DFT results

[r²SCAN, with HSE06's ε∞] Gd2Hf2O7 (Fd-3m): highest Γ-point phonon frequency including LO–TO splitting = 790 cm⁻¹, wavenumber span over which the real part of the dielectric function ε1 is negative, within 770 to 1250 cm⁻¹ = 0 cm⁻¹
[r²SCAN] half-Heusler GdNiSb: ΔEf = -0.94 eV atom⁻¹
[isotropic Eliashberg theory in r²SCAN] La6TcCo (P-31m, #162): Tc (isotropic Migdal–Eliashberg) = 3.2 K
[r²SCAN] Pd8In2Po (P4/mmm, #123): net magnetization = 0.00 μ_B/atom
[r²SCAN] Ti4CuO2 (R-3m, #166), (10-17) surface: surface energy γ = 1.52 J m-2
[r²SCAN] orthorhombic PtSi, spin-restricted: ΔEf = -0.69 eV atom⁻¹; vs experiment: PtSi (Pnma): formation enthalpy = -120 kJ/mol, or -0.62 eV/atom (298.15 K)
[r²SCAN+rVV10] InAs2Te (P4/mmm, #123), (210) surface (remark: perhaps lowered by a distortion): surface energy γ = 0.17 J m-2
[HSE06+D3] ZrSnS3 (Pnma, #62): net magnetization = 0.00 μ_B/atom
[a fit to the RPA's screening (on r²SCAN's bands)] Mg2CdSeS2 (Cmc21, #36): inverse screening length μ = 1.19 Å⁻¹
[HSE] LiNbO3-type MgSnO3: calculated Eg^dir = 4.26 eV
[G₀W₀@r²SCAN] Cs2NaSbBr6 (Fm-3m, #225): onset of fast impact ionization (II) by conduction electrons in one-shot GW = 6.55 eV, calculated G0W0 band gap used for the impact ionization rates = 4.29 eV, G0W0 onset of fast hole-initiated impact ionisation = 8.7 eV, G0W0 electron lifetime at 15 eV above the CBM = 1.30 fs
[G₀W₀@r²SCAN, before the exciton] Bi3AsTe6 (R3m, #160): calculated G0W0 band gap without excitonic effects = 0.52 eV
[r²SCAN] YRhAl (Pnma, #62): net magnetization = 0.00 μ_B/atom
[r²SCAN] TiCuIn (Cmcm, #63): chroma = 1, color coordinate L* = 75, a* = 0.00, CIE b* = 0.0, plasma energy (minimum over polarisation directions) = 1.94 eV, ωp,mid/ωp,max (principal values) = 0.72
[Boltzmann equation in r²SCAN] NaBS2 (R-3c, #167): average phonon broadening relative to mode frequency at 300 K from the BTE with the r2SCAN functional = 10.40 %
[HSE] Pr3ScO6 (R-3, #148): density = 5.84 g/cm³, decomposition energy ΔEd (compound minus competing phases) = 19 meV atom⁻¹